Calculated properties

Ti [P6/mmm]; r2SCAN; pressure coefficient of the highest-frequency mode: 2.7 cm-1/GPa; Grüneisen parameter of the highest-frequency mode: 1.18; lowest mode Grüneisen constant from 50 cm-1 upwards: 1.04; bulk modulus B: 103 GPa; vs measured: bulk modulus = 107 GPa (equation of state from high pressure-temperature diffraction)
ordered ZnSnSb₀.₅P₁.₅ [C2, no. 5], n-type conduction; HSE06 with spin–orbit coupling; S (900 K, doping 1e+18 cm⁻³): -488 μV K⁻¹; S (900 K, doping 1e+19 cm⁻³): -311 μV K⁻¹; S (900 K, doping 1e+20 cm⁻³): -189 μV K⁻¹